formula & symmetry & case & theory & remark & result & measured \\
\hline
KGaTe2 & I-42d & - & r2SCAN+D3(BJ) & - & volume 35.0 Å³/atom & - \\
beta-Ga2Se3 & Cc & - & DFT (PBEsol) & - & volume 24.3 Å³/atom & volume = 24.56 Å³/atom (diffraction) \\
CsZn4P2As & P4/mmm & - & DFT (r2SCAN) & - & electron effective mass 0.22 m_e & - \\
ZnO & I4/m & - & SevenNet-l3i5 (machine-learned potential) & - & volume 14.7 Å³/atom & ZnO (P63mc): volume = 11.90 Å³/atom (293 K, diffraction) \\
WMoRhCu & #47 & on the lattice of WMoRhPt & hybrid DFT (HSE06) & - & lowest optical phonon at the zone centre (negative if imaginary) 107.2 cm⁻¹ & - \\
Al2SeSH2 & P1 & - & r2SCAN+D3(BJ) & - & density 2.316 g/cm³; mean distance to the nearest neighbour 1.809 Å; lattice constant a 3.650 Å; lattice constant b 6.313 Å; lattice constant c 11.00 Å; mean distance from Se to its 3 nearest neighbours 2.432 Å & - \\
Ga2SiS & I-42d & +2% uniaxial strain along [100] & PET-OMat-S (machine-learned potential) & - & volume 22.5 Å³/atom & - \\
Mg3HgSSe3 & Amm2 & - & LDA+SOC & doubtful: it includes the strain energy of another functional's geometry & formation energy -1.01 eV/atom & - \\
BaMg2Cu2 & #139 & - & r2SCAN+SOC & - & volume 23.6 Å³/atom & - \\
Ga2B4As3Bi3 & P3m1 & - & DFT (r2SCAN) & - & volume 20.2 Å³/atom & - \\
AgGa5Te8 & #111 & - & PBEsol+D3(BJ) & doubtful: it includes the strain energy of another functional's geometry & formation energy -0.18 eV/atom & - \\
ScVN2 & R-3m & - & DFT (PBEsol) & - & density of states within about 0.2 eV of the Fermi level 0.450 states/eV per atom; mean Fermi velocity 3.509 10⁵ m/s; shear modulus (Hill average) 191.9 GPa; Young's modulus (Hill average) 467.0 GPa; elastic constant C11 516.5 GPa; elastic constant C12 139.4 GPa & - \\